Calculated properties

With r2SCAN+rVV10, we obtain for Ho3Er2Se6 (C2/m) a density of 8.05 g/cm³, a ΔE vs. competing phases of 0 meV atom⁻¹ and a total DOS at the Fermi energy of 0.35 per eV per atom.

With r²SCAN, we obtain for BaZr8Te9 (P-6m2) a modulus of rigidity (G) of 44 GPa and a tensile modulus of 113 GPa.

In experiments on Cu2V2O7 (Fdd2), the ordered moment is 0.93 μB (for Cu, neutron diffraction). Calculations on Cu2V2O7 (P-1) with r2SCAN+U yield a maximum local magnetic moment of 0.72 μB, a saturation magnetic polarisation Js of 0.00 T and a lowest energy among non-FM spin configurations, referenced to FM of -4 meV per magnetic atom.

Calculations on Cr8PaSn7GeAs7O48 (Cmm2) with HSE06 yield a density of 6.31 g/cm³ and a ΔE vs. competing phases of 54 meV atom⁻¹.

Calculations on ThW6Se6S2 (R-3) with r2SCAN+rVV10 yield a net magnetic moment μ of 0.00 μB/atom.

Calculations on Ba4La2Fe3CrO12F2 (Pmma) with r2SCAN+U yield a density of 6.24 g/cm³ and a ΔE vs. competing phases of 8 meV atom⁻¹.

Calculations on the (100) facet of CsYCu2OI4 (C2/m) with r²SCAN yield a γ_surf of 0.03 J/m2.

With r2SCAN+rVV10, we obtain for Zr6TlAl6C9Sb2 (P-3m1) a net magnetic moment μ of 0.00 μB/atom.

Calculations on Hf3NbC4 (P63/mmc) with PBEsol yield an atomic volume of 11.9 Å³/atom.

With r²SCAN, we obtain for GaI3 (Cmc21) a K0 of 5 GPa.

With r²SCAN, we obtain for Zr2CoSb2 (F-43m) a formation energy from the elements of -0.67 eV atom⁻¹.

Calculations on Co2Ni5In (I4/mmm) with r²SCAN yield a modulus of rigidity (G) of 83 GPa and a tensile modulus of 216 GPa.

Calculations on RbCuO2 (Cmcm) with r2SCAN+rVV10 yield a density of 3.98 g/cm³ and a cohesive energy per atom of 3.82 eV atom⁻¹.

Calculations on YCu2Al3 (P6/mmm) with r²SCAN yield a K0 of 108 GPa.

With r²SCAN, we obtain for CaSc8SiS10 (P-1) a formation energy from the elements of -2.08 eV atom⁻¹.

Calculations on the (101) facet of Pt2PdSi (Pnma) with r²SCAN yield a γ_surf of 1.58 J/m2.

Calculations on Zn2GaPN4 (I-4) with HSE06 yield a computed band gap Eg of 3.86 eV.

With r²SCAN, we obtain for the (201) facet of Ag16Mg7SnGe8Se32 (P-4) a γ_surf of 0.31 J/m2.

With r²SCAN, we obtain for the (101) facet of Cs3ZnCl5 (I4/mcm) a γ_surf of 0.19 J/m2.

With r²SCAN, we obtain for MnAl2O5 (C2/c) a formation energy from the elements of -2.80 eV atom⁻¹.

With r2SCAN+U, scaled to measurement, we obtain for Li2ZnF4 (Cmmm) a Mn²⁺ luminescence energy from r2SCAN+U of 1.80 eV.

Calculations on Ba3Fe2TeO9 (P63/mmc) with PBEsol (remark: the magnetic order is undecided) yield a net magnetic moment μ of 0.00 μB/atom.

Calculations on the (001) facet of RbLa4InTe4 (P2/m) with PBEsol yield a WF of 1.09 eV.

Calculations on Ni21Cd5In9Sb7 (P3) with r²SCAN yield an atomic volume of 15.4 Å³/atom.

Calculations on BaLa2Co5NiSi6 (I-4m2) with r²SCAN (remark: the magnetic order is undecided) yield a net magnetic moment μ of 0.00 μB/atom.

Calculations on La2SnO5 (Pnma) with HSE06 yield a net magnetic moment μ of 0.00 μB/atom.

With HSE06+D3, we obtain for SrAgCuSiTe4 (I-4) a net magnetic moment μ of 0.00 μB/atom.

Measurements on Ru2FeSn (Fm-3m) find a volume of 14.91 Å³/atom (diffraction). With r²SCAN, we obtain for Ru2FeSn (Fm-3m) an atomic volume of 14.8 Å³/atom.

With r2SCANh, we obtain for TiZn16Sn7Si8P32 (P-4) an atomic volume of 20.6 Å³/atom.

With r²SCAN, we obtain for V15OsB16 (Pmm2) a computed band gap Eg of 0.00 eV.

Calculations on Sr8HgSn7O24 (P-1) with r2SCANh yield an atomic volume of 13.3 Å³/atom.

With r²SCAN, we obtain for Y6WO12 (R-3) a clamped-ion permittivity ε∞ computed with the r2SCAN functional of 4.21.